Simulation summary

| Compound | Symmetry | Case | Theory | Remark | Result | measured |
|---|---|---|---|---|---|---|
| Fe2Co3Ni3 | Pmmm | - | PET-OMat-S (machine-learned potential) | - | volume 11.0 A^3/atom | - |
| 4H-SiC | P63mc | -0.8% biaxial strain in the (0001) plane | EDIP (force field) | - | volume 10.3 A^3/atom | unstrained SiC (R3m): volume = 10.33 Å³/atom (diffraction) |
| CuPt-ordered InGaSb2 | R3m | - | r2SCAN meta-GGA | - | enthalpy of formation -0.21 eV atom⁻¹ | - |
| GaAl5N6 | P31m, no. 157 | - | PET-MAD-S 1.6 (machine-learned potential) | - | elastic stiffness constant C44 112.5 GPa; VRH Poisson's ratio 0.236; Vickers hardness (empirical model) 18.67 GPa; longitudinal wave speed cL in a polycrystal 9.731 km s⁻¹; transverse wave speed cT in a polycrystalline solid 5.722 km s⁻¹; ΘD (elastic) 860.2 K | - |
| Ta2Se5 | Pmmn, no. 59 | - | DFT (PBEsol) | - | density ρ 5.789 g/cc; average nearest-neighbor distance 2.381 Å; unit cell dimension a 4.751 Å; unit cell dimension b 15.28 Å; c-axis length 5.982 Å; first-shell ⟨d⟩ at the Se site 2.688 Å | - |
| zinc blende SiGe | F-43m, no. 216 | +2.25% [110]/[001] shear strain | AM05 | without LO-TO splitting | highest Γ-point phonon frequency 416 1/cm | Si0.5Ge0.5 (diamond-type random alloy, Fd-3m): highest zone-centre phonon = 490 cm⁻¹ (film, 300 K, Raman scattering) |
| Ni3ZnMn4O12 | R-3 | - | PBE+U | - | unit cell dimension a 10.30 Å; c-axis length 6.314 Å | - |
| Nb4Zr2C3N3 | P3m1, no. 156 | (10-10) biaxial strain, ε = -1.2% | DFT (PBEsol) | - | density of states N(E) averaged over approximately EF ± 0.4 eV 0.286 states/eV per atom | - |
| Ge4S2SeTe | Pm, no. 6 | +2% (001) biaxial strain, out-of-plane dimension fixed | rev-vdW-DF2 | - | calculated energy band gap 0.81 eV | - |
| Ba5Fe2RuO10 | I4/mmm | - | PBE+U | - | magnetic moment per atom 0.06 μB per atom | - |
| NiCdTe2 | Cm, no. 8 | - | PET-OMat-S (machine-learned potential) | - | GH 7.45 GPa; modulus of elasticity (Hill average) 21.19 GPa; max. Γ phonon freq. (computed cell) 194.8 1/cm; VRH Poisson's ratio 0.421; longitudinal wave speed cL in a polycrystal 2.991 km s⁻¹; transverse wave speed cT in a polycrystalline solid 1.102 km s⁻¹ | - |
| GaIn3P4 | Amm2, no. 38 | +1.12% [100]/[010] shear strain | DFT (PBEsol) | - | average nearest-neighbor distance 2.453 Å; shortest center-to-vertex distance in the P coordination polyhedron 2.389 Å; largest P–ligand distance in the first coordination shell 2.563 Å | - |
| AlInN2 | Cm, no. 8 | uniaxial [100] strain of -1.5% | HSE06+D3(BJ) | - | calculated minimum vertical band gap 2.481 eV | Al0.5In0.5N (alloy, wurtzite, P63mc): optical gap = 2.56 eV (film, sputtered on sapphire, degenerate n-type 10^20-10^21 cm-3, Burstein-Moss shifted) |
| ScInGaN3 | Imm2 | +2.4% biaxial strain in the (001) plane | PET-OMat-S (machine-learned potential) | - | strain-induced change in total energy 7.640 meV per atom; average in-plane stress (tensile positive) 3.534 GPa | - |
| SbNbC2 | - | 2D slab, -1.2% in-plane uniaxial strain perpendicular to the shortest lattice vector | HSE06@PBE | doubtful | electron affinity (EA) 4.82 eV | - |
| PtLi2F6 | P42/mnm, no. 136 | - | DFT (PBEsol) | doubtful | hole eff. mass (directional harmonic avg.) 4.917 m₀ | - |
| Zr4HfN5 | I4/m, no. 87 | uniaxial [001] strain of -1.5% | DFT (PBEsol) | - | mean lateral strain ε_lat 0.221 % | - |
| Nb3Ti3C4 | P-3m1, no. 164 | at 10 gigapascals | DFT (PBEsol) | - | volume 11.9 A^3/atom | - |
| WC-type TaAs | - | - | DFT (PBEsol) | without LO-TO splitting | highest Γ-point phonon frequency 250 1/cm | TaAs (non-centrosymmetric body-centred tetragonal, I41md): highest zone-centre phonon = 260.9 cm⁻¹ (single crystal, 300 K, polarized Raman scattering) |
| WTiCV | R3m, no. 160 | - | PET-MAD-S 1.6 (machine-learned potential) | - | enthalpy of formation -0.29 eV atom⁻¹ | - |
| Fe3Sb | Pm-3m, no. 221 | - | DFT (PBEsol) | - | frequency of the lowest Γ-point optical mode (negative values denote imaginary frequencies) 108.4 1/cm | - |
| MoNbSe3Te | P3m1, no. 156 | (0001) biaxial strain, ε = -1% | r2SCAN+D3(BJ) | - | volume 22.1 A^3/atom | - |
| zinc blende AlP | F-43m, no. 216 | uniaxial [110] strain of +1.6% | PBEsol+D3 | - | calculated minimum vertical band gap 3.327 eV | unstrained AlP (cubic, F-43m): smallest direct gap = 3.6 eV (4.2 K, at Γ point) |
| wolframite-type WMgO4 | P2/c, no. 13 | (100) biaxial strain, ε = -0.8% | PET-OMat-S+D3(BJ) (machine-learned potential) | - | strain-induced change in total energy 1.080 meV per atom; average in-plane stress (tensile positive) -1.954 GPa | - |